r²SCAN gives a V_Al⁰ center in elpasolite dipotassium sodium hexafluoroaluminate (periodic cell with 40 atoms) a total magnetization of the cell of 3 μB and a max. atomic spin moment m_s of 0.457 μB.
DFT-LDA predicts that HfO₄Sn [Cmmm] has a calculated energy band gap of 2.07 eV.
DFT-LDA predicts that the (11-20) surface of SnSi3C4 [P3m1] (8.0 Å film) has an ionization potential of 5.08 eV.
DFT-LDA predicts that Al₄CdO₈Zn [F4̄3m] has a formation enthalpy of -3.05 eV/atom.
DFT-LDA gives the (100) surface of FeB-type TiSi [Pnma] (6.5 Å film) (remark: doubtful) a work function φ of 3.16 eV.
GGA-PBEsol gives TaNbSb2 [Imm2] a cell parameter a of 3.687 Å, a cell parameter along the b axis of 3.711 Å and a lattice constant c of 12.09 Å.
GGA-PBE predicts that manganese bismuth(101̄0) [P6₃/mmc] (14.9 Å thick) has a surface energy σ of 0.64 J m⁻².
DFT-LDA predicts that alpha-cesium chloride(110) [Pm3̄m] (8.6 Å thick) has a conduction band minimum below the vacuum level of 1.25 eV.
GGA-PBE gives a V_O⁰ center (site 3 of 3) in silica [Ima2] (oxygen-rich, 48 atoms/cell) (remark: doubtful: it includes the strain energy of another functional's geometry) an E_form of 4.73 eV.
GGA-PBEsol predicts that AlB₄Ir₄Zn(110) [C2/m] (8.5 Å thick) has a work function φ of 4.90 eV.
PET-OMat-S (machine-learned potential) gives AlGaNP [I2₁2₁2₁] a bulk modulus B_0 of 115 GPa.
HSE06@PBE predicts that tantalum pentoxide [Cmmm] has a calculated minimum vertical band gap of 4.537 eV. In the lab, Ta2O5 (Amm2) shows a band gap of 4.0 eV (powder, diffuse reflectance).